Q: What does SevenNet-0 (machine-learned potential) give for cubic TiNbRu2 [Fm-3m, no. 225] (pressurized to 10 GPa)?
A: The V/N is 14.8 Å³ per atom.

Q: What does r2SCAN give for rhombohedral Nb3Ta3PtAl [R3, no. 146]?
A: The V/N is 17.3 Å³ per atom.

Q: What does PBE+D3(BJ) give for trigonal Sn2S3Se [P3m1, no. 156]?
A: The V/N is 22.2 Å³ per atom.

Q: What does PBE give for bcc vanadium (pressurized to 10 GPa)?
A: The V/N is 12.8 Å³ per atom.
As measured, V (Im-3m) at ambient pressure has a volume of 13.72 Å³/atom (diffraction).